DFT results

WMo2S6 in P3m1, +2% uniaxial strain parallel to [11-20] / PBE0@PBE / theoretical Eg (direct) 2.698 eV
LaMnSbO in P4/nmm / DFT-PBE (remark: not the ground state) / net magnetization 0.90 μB/atom
selenospinel CuRh2Se4, (001)-plane biaxial strain: -0.8% / DFT-PBEsol / mean atomic volume 19.0 Å^3/atom
Cd4S2SeTe in P3m1 / MACE-MPA-0 (machine-learned potential) / Hill-averaged shear modulus GH 13.66 GPa / VRH Young's modulus 36.93 GPa / second-order elastic constant C11 58.93 GPa / second-order elastic constant C12 34.54 GPa / second-order elastic constant C13 28.42 GPa / second-order elastic constant C33 73.75 GPa
K2La2Ti3O10 in I4/mmm, +1.6% biaxial strain in the (110) plane / DFT-PBE / lattice parameter a 3.925 Å / cell parameter along the c axis 30.53 Å / density 4.658 g/cc / mean NN distance 2.086 Å / min. Ti–1NN distance 1.764 Å / longest Ti–X distance (X = first-shell neighbor) 1.963 Å; vs experimental value: unstrained K2La2Ti3O10 (Ruddlesden-Popper type, I4/mmm): a = 3.877, c = 29.824 Å
NbMoAl10 in R-3 / PET-OMat-S (machine-learned potential) (remark: without LO-TO splitting) / highest Γ-point phonon frequency 376 cm-1
InGaN2 in Pmc21 / DFT-PBE / theoretical band-gap energy 0.40 eV; vs experimental value: In0.5Ga0.5N (alloy, wurtzite, P63mc): band gap 1.75 eV (film, 295 K, optical absorption)
WMoS2Se2 in P-6m2, -1.5% biaxial strain in the (0001) plane / PBE+D3(BJ) / strain perpendicular to the (0001) plane 0.540 %
Sc4N3F3 in C2, +2% uniaxial strain parallel to [100] / DFT-PBEsol / conduction-band effective mass 1.81 m_0
LiF in F-43m / DFT-PBE / theoretical Eg (direct) 7.655 eV; vs experimental value: LiF (Fm-3m): band gap 14.2 eV (bulk)
CdHF in F-43m / PET-MAD-S 1.6 (machine-learned potential) / mean atomic volume 12.4 Å^3/atom
hafnium germanate in P-4m2 / WC (remark: doubtful) / directional harmonic mean hole mass ⟨1/mh*⟩⁻¹ 1.669 m_0
InBiS2 in P-6m2, pressure: 1.5 GPa / DFT-PBEsol / relative volume change -4.366 %
TaFeSb in F-43m, in the VFeSb lattice / DFT-PBEsol / lowest ω_opt(Γ) (< 0 if imaginary) 214.6 cm-1
Nb2CSn MAX phase / PET-OMat-S (machine-learned potential) / mean atomic volume 16.1 Å^3/atom
ordered Ga0.75Al0.25As in R3m, +1% uniaxial strain parallel to [1-100] / PET-MAD-S 1.6 (machine-learned potential) / ΔE vs. the undeformed cell 0.776 meV atom⁻¹ / uniaxial stress (+ tensile, − compressive) 1.069 GPa